With optB88-vdW, we obtain for tungsten(VI) sulfide (WS<sub>3</sub>) in Pm-3m, No. 221 (remark: without LO-TO splitting) a highest zone-center phonon of 360 cm-1.
Calculations on chromous bromide (CrBr<sub>2</sub>) in C2/m, No. 12 (pressurized to 3 GPa) with DFT (LDA) (remark: not the ground state; doubtful: it relaxed to a cell whose proportions differ from the given one's by over 8%; without LO-TO splitting) yield a highest zone-center phonon of 254 cm-1.
As measured, ScN (Fm-3m) has a highest zone-centre phonon of 340.7 cm⁻¹ (film, spectroscopic ellipsometry). Calculations on scandium(III) nitride (ScN) in Fm-3m, No. 225 (fixed TiN cell) with PET-OMAD-S (machine-learned potential) (remark: without LO-TO splitting) yield a highest zone-center phonon of 494 cm-1.
With DFT-PBE, we obtain for a sheet of GeSe (-3% biaxial strain in its plane) (remark: without LO-TO splitting) a highest zone-center phonon of 223 cm-1.
Calculations on MgRh<sub>4</sub>O<sub>8</sub> in R3m, No. 160 with MACE-MPA-0 (machine-learned potential) (remark: without LO-TO splitting) yield a highest zone-center phonon of 532 cm-1.
When unstrained SnO2 (rutile, P42/mnm) is measured, the highest zone-centre phonon is 776 cm⁻¹ (B2g Raman). With rigid-ion Morse (force field), we obtain for rutile tin(IV) oxide in P4<sub>2</sub>/mnm, No. 136 ((001) in-plane biaxial strain of +2%, no out-of-plane cell relaxation) (remark: without LO-TO splitting) a highest zone-center phonon of 801 cm-1.
Experiment gives AlN (F-43m) a highest zone-centre phonon of 646 cm⁻¹ (film, infrared spectroscopic ellipsometry). With MEAM (force field), we obtain for wurtzite AlN in P63mc (-2.4% biaxial strain in the (0001) plane, other dimensions held) (remark: without LO-TO splitting) a highest zone-center phonon of 888 cm-1.
With DFT-PBE, we obtain for InGaAlAs3 in P3m1 (+0.75% uniaxial strain along [11-20]) (remark: without LO-TO splitting) a highest zone-center phonon of 347 cm-1.
With PET-OMat-S (machine-learned potential), we obtain for NbTa<sub>2</sub> in P-3m1, No. 164 (remark: without LO-TO splitting) a highest zone-center phonon of 162 cm-1.
With PET-OMat-S (machine-learned potential), we obtain for CoPd<sub>2</sub>Fe in P4/mmm, No. 123 (remark: without LO-TO splitting) a highest zone-center phonon of 228 cm-1.
With CHGNet 0.3.0 (machine-learned potential), we obtain for HfGe in F-43m (remark: without LO-TO splitting) a highest zone-center phonon of 147 cm-1.
With MACE-MPA-0 (machine-learned potential), we obtain for Al<sub>2</sub>NP in P3m1, No. 156 (-1.5% (10-10) biaxial strain) (remark: without LO-TO splitting) a highest zone-center phonon of 664 cm-1.
Calculations on α-sodium manganese(III) oxide in C2/m, No. 12 with DFT-PBE (remark: not the ground state; without LO-TO splitting) yield a highest zone-center phonon of 588 cm-1.
With SevenNet-0 (machine-learned potential), we obtain for Th<sub>2</sub>Zn in I4/mcm, No. 140 (remark: without LO-TO splitting) a highest zone-center phonon of 176 cm-1.
With PBE+D3(BJ), we obtain for Hg<sub>6</sub>S<sub>5</sub>Se in P-4m2, No. 115 (remark: without LO-TO splitting) a highest zone-center phonon of 263 cm-1.
With PET-OMat-S (machine-learned potential), we obtain for CaTi<sub>2</sub>S<sub>4</sub> in Imma, No. 74 (remark: without LO-TO splitting) a highest zone-center phonon of 385 cm-1.
Calculations on stannic selenide (SnSe<sub>2</sub>) in P4<sub>2</sub>/mnm, No. 136 with DFT-PBEsol (remark: without LO-TO splitting) yield a highest zone-center phonon of 204 cm-1.
Calculations on MgAl2 in P-3m1 with DFT-PBEsol (remark: without LO-TO splitting) yield a highest zone-center phonon of 282 cm-1.
With DFT-PBEsol, we obtain for AgAuTe in Cmcm, No. 63 ([001] axis strained by -4.5%, remaining dimensions unchanged) (remark: without LO-TO splitting) a highest zone-center phonon of 190 cm-1.
Calculations on C2Ge5Si5 in Pm with MACE-MPA-0 (machine-learned potential) (remark: without LO-TO splitting) yield a highest zone-center phonon of 646 cm-1.
In experiments on unstrained BaTiO3 (R3m), the highest zone-centre phonon is 522 cm⁻¹ (single crystal, Raman scattering). Calculations on rhombohedral BaTiO3 in R3m (+3% biaxial strain in the (0001) plane, other dimensions held) with DFT-PBE (remark: without LO-TO splitting) yield a highest zone-center phonon of 551 cm-1.
Calculations on Cd2SSe in R3m with DFT-PBEsol (remark: without LO-TO splitting) yield a highest zone-center phonon of 286 cm-1.
With DFT-PBEsol, we obtain for NaZnAs in P4/nmm, No. 129 (+2.25% (001) biaxial strain) (remark: without LO-TO splitting) a highest zone-center phonon of 224 cm-1.
With PET-OMat-S (machine-learned potential), we obtain for FeCoNi2 in R-3m (remark: without LO-TO splitting) a highest zone-center phonon of 284 cm-1.
Calculations on Fe<sub>2</sub>CoNi in P2/m, No. 10 with SevenNet-l3i5 (machine-learned potential) (remark: without LO-TO splitting) yield a highest zone-center phonon of 326 cm-1.
With GFN1-xTB (tight binding), we obtain for In<sub>2</sub>Al<sub>3</sub>P<sub>2</sub>As<sub>3</sub> in R3m, No. 160 (pressurized to 2 GPa) (remark: without LO-TO splitting) a highest zone-center phonon of 441 cm-1.
With PBE+D3(BJ), we obtain for InGa3Se3S in P3m1 (+3% uniaxial strain along [1-100]) (remark: without LO-TO splitting) a highest zone-center phonon of 296 cm-1.
Calculations on a nanosheet of vanadium(IV) sulfide (VS<sub>2</sub>) (fixed WS<sub>2</sub> cell) with DFT-PBE (remark: without LO-TO splitting) yield a highest zone-center phonon of 424 cm-1.
Measurements on unstrained C (graphite, P63/mmc) find a highest zone-centre phonon of 1588 cm⁻¹ (E2u intralayer mode, IR active, infrared reflectance). Calculations on graphite (carbon) in P6<sub>3</sub>/mmc, No. 194 (+1% (0001) biaxial strain) with DFT (LDA) (remark: without LO-TO splitting) yield a highest zone-center phonon of 1502 cm-1.
With MACE-MPA-0 (machine-learned potential), we obtain for Sr<sub>2</sub>ZrTiO<sub>6</sub> in Fm-3m, No. 225 (fixed Ba<sub>2</sub>ZrTiO<sub>6</sub> cell) (remark: without LO-TO splitting) a highest zone-center phonon of 744 cm-1.
With SevenNet-l3i5 (machine-learned potential), we obtain for CoPtPdZn in Pmm2, No. 25 (remark: without LO-TO splitting) a highest zone-center phonon of 183 cm-1.
With PET-OMat-S (machine-learned potential), we obtain for rutile NbO2 in P42/mnm (remark: without LO-TO splitting) a highest zone-center phonon of 671 cm-1.